rhombohedral Sb [R-3m], -2.4% biaxial strain in the (0001) plane by PET-OMat-S (machine-learned potential) (remark: without LO-TO splitting) -> ω_max(Γ) 155 cm⁻¹ [lab value: Sb (R-3m): highest zone-centre phonon 150 cm⁻¹ (at room temperature, by Raman spectroscopy, on crystalline antimony of 99.999% purity)]
MoSi2C3 [P3m1] by DFT-PBE -> average volume per atom 11.3 Å3/atom
β-magnesium silicide by DFT (r2SCAN) (remark: without LO-TO splitting) -> ω_max(Γ) 286 cm⁻¹ [lab value: highest zone-centre phonon 266.9 cm⁻¹ (300 K, infrared-active TO mode)]
VWSi₄ [C2/m], +2% uniaxial strain along [010] by SevenNet-0 (machine-learned potential) -> average volume per atom 13.4 Å3/atom
PbRuO₃ [Pm-3m] by DFT-PBEsol -> total magnetic moment per atom 0.24 μB per atom
Sc2Bi2As3Br3 [C2/m], on the lattice of Sc2Bi2As3I3 by PBE+D3(BJ) -> ⟨dNN⟩ 2.756 Å, mean first-shell distance at the Br site 3.100 Å
Bi₂RuFeO₆ [R3], -4.5% biaxial strain in the (0001) plane by DFT-PBE -> total magnetic moment per atom 0.40 μB per atom
MnTi₂HfO₆ [R3] by PET-OMat-S (machine-learned potential) -> C44 63.52 GPa, Voigt-Reuss-Hill Poisson ratio ν_VRH 0.334, isotropic aggregate VP 6.480 km s⁻¹, polycrystalline transverse sound velocity 3.237 km s⁻¹, Debye temperature ΘD from the average sound velocity 479.2 K